First-principles data

| crystal | space group | case | functional | remark | result | observed |
|---|---|---|---|---|---|---|
| CaCl4Mn | - | substitutional Cr on the Mn site in a sheet, on 1 of 6 sublattice sites | HISS | - | calculated maximum bandgap in the neighbourhood of the Fermi energy 4.867 eV; calculated occupied-unoccupied gap 4.867 eV; net μ_spin per cell 29 μB; largest on-site spin moment 4.669 μB | - |
| CoFeNi3 | Cmcm | - | PBEsol | - | ΔE_f -0.05 eV per atom | - |
| Sn4S3Se3Te2 | Pm | As substituting for S (site 3 of 3), 1 in 6 | HSE06+D3(BJ) | - | N(E) within ~0.4 eV of E_F 0.147 states/eV per atom | - |
| Hf2Sn2S5Se3 | Pm | As substituting for S (site 2 of 5), 1 in 10 | r2SCAN+D3(BJ) | - | substitutional energy 2.96 eV | - |
| BCo6Ti2 | Fm-3m | substitutional Pt on the Co site, on 1 of 24 sublattice sites | r2SCAN+rVV10 | doubtful | N(E) within ~0.4 eV of E_F 0.382 states/eV per atom; near-E_F spin polarization -46.07 %; net μ_spin per cell 10.79 μB; largest on-site spin moment 0.865 μB | - |
| scheelite-type lithium scandium tetrafluoride(001) surface | - | d_slab = 5.0 Å | r2SCAN+rVV10 | - | surface energy 0.62 J/m2 | - |
| PtSe4Y5 | Fmmm | substitutional P on the Se site (site 1 of 2), on 1 of 12 sublattice sites | r2SCAN | - | substitutional energy 0.36 eV | - |
| GaIn5Mg4 | P4/mmm | - | HSE12s | - | calculated band gap E_g 0.00 eV | - |
| germanium(II) iodide (GeI2) | R-3m | free-standing 2D crystal, 1 ML | HSE06 | - | calculated minimum direct band gap 3.206 eV; reciprocal of the direction-averaged inverse hole effective mass 0.758 mₑ | bulk GeI2 (P-3m1): band gap 2.59 eV (optical measurement) |
| Al2HfMg | P4/mmm | substitutional Cu on the Mg site, on 1 of 8 sublattice sites | r2SCAN | - | substitutional energy -0.35 eV | - |
| Hf2N7Ti5 | R-3m | substitutional O on the N site (site 1 of 4), 14.3% O-doped | PBEsol | - | N(E) within ~0.4 eV of E_F 0.388 states/eV per atom | - |
| Ca3Ir4Sn4 | I-43m | - | SevenNet-l3i5 (machine-learned potential) | - | polycrystalline longitudinal sound velocity 3.616 km/s; polycrystalline transverse sound velocity 1.215 km/s; Debye temperature Θ_D from the average sound velocity 142.6 K | - |
| MnRu5Al4 | P4/mmm | - | PBEsol | - | N(E) within ~0.4 eV of E_F 0.705 states/eV per atom; near-E_F spin polarization 19.87 %; largest on-site spin moment 2.527 μB | - |
| NbTa5Ti2 | I4/mmm | neutral antisite Nb on the Ti sublattice, 32 atoms/cell | r2SCAN | - | N(E) within ~0.4 eV of E_F 1.407 states/eV per atom | - |
| As2Ga3In3Sb4 | P3m1 | neutral native In interstitial, supercell size: 36 atoms, reference: pure elements | PBEsol | doubtful | formation energy 1.28 eV | - |
| In2Ge2O7 | Fd-3m | Ga substituting for Ge, 1 in 8 | r2SCAN+rVV10 | - | net μ_spin per cell 1 μB; largest on-site spin moment 0.074 μB | - |
| PdCuAl2 | P4/mmm | neutral Cu-on-Pd antisite, 32-atom cell, from the pure elements | SevenNet-0 (machine-learned potential) | doubtful: it relaxed to a cell whose proportions differ from the given one's by over 8% | formation energy 1.37 eV | - |
| Ca5PdAg4 | P4/mmm | (101) surface, 7.1 Å film | optB88-vdW | - | workfunction 3.31 eV | - |
| CoCuPt(110) surface | P4mm | d_slab = 3.8 Å | r2SCAN+rVV10 | doubtful: it includes the strain energy of another functional's geometry | surface energy 2.34 J/m2 | - |
| α-cristobalite silicon(IV) oxide | - | substitutional Fe on the Si site, 6.25% Fe-doped | DSH | - | calculated occupied-unoccupied gap 3.385 eV; net μ_spin per cell 4 μB; largest on-site spin moment 4.136 μB | - |
| NbWIr2 | Pmmm | neutral Nb vacancy, 32-atom cell | r2SCAN | - | N(E) within ~0.4 eV of E_F 0.745 states/eV per atom | - |
| C14 Laves phase Co2Ta | - | substitutional Hf on the Co site (site 1 of 2), on 1 of 24 sublattice sites | PBEsol+DMFT | - | maximum PM-phase persistent d-shell moment 0.423 μB; max. instantaneous d moment 1.517 μB | - |
| Sr2RuH6 | Fm-3m | - | TM | doubtful: it includes the strain energy of another functional's geometry | ΔE_f -0.63 eV per atom | - |
| Mg3MnN3 | P3 | - | WC | - | largest on-site spin moment 1.727 μB | - |
| niobium(V) oxytriiodide (NbOI3) | C2 | substitutional vanadium on the Nb site, on 1 of 6 sublattice sites | HISS | - | calculated maximum bandgap in the neighbourhood of the Fermi energy 1.460 eV; calculated occupied-unoccupied gap 1.460 eV | - |
| AgGe2Hf | P4/nmm | - | PET-OMAD-S (machine-learned potential) | - | V/N 17.3 Å³/atom | - |
| Au4InSrZn(100) surface | I-4m2 | d_slab = 7.1 Å | LDA | doubtful: it includes the strain energy of another functional's geometry | surface energy 1.14 J/m2 | - |
| CuSiY | P-6m2 | neutral Si vacancy, 36 atoms/cell | r2SCAN+SOC | - | N(E) within ~0.4 eV of E_F 0.536 states/eV per atom | - |
| Al6As6GaSb | R3m | neutral antisite Ga on the As sublattice (site 6 of 6), 42 atoms/cell | r2SCAN | - | mean radial shift ⟨Δr⟩ of the defect's first neighbours (negative if inward) 0.011 angstrom; displacement d_max of the most displaced host atom 0.072 angstrom | - |
| wurtzite AlP | P63mc | (11-20) surface, 15.4 Å film | LDA | - | ionisation energy 5.82 eV | - |
| Al5RhZr | P4/mmm | substitutional Zn on the Al site (12-fold site), 10% Zn-doped | HSE06 | - | N(E) within ~0.4 eV of E_F 0.206 states/eV per atom | - |
| LaYSc2Cu4O8 | C2/m | - | r2SCAN | - | D_calc 4.908 g/cm³; nearest-neighbor distance averaged over all atoms 1.923 angstrom; cell parameter a 23.55 angstrom; lattice parameter b 3.453 angstrom; lattice parameter c 6.021 angstrom; β (conventional cell) 104.7 deg | - |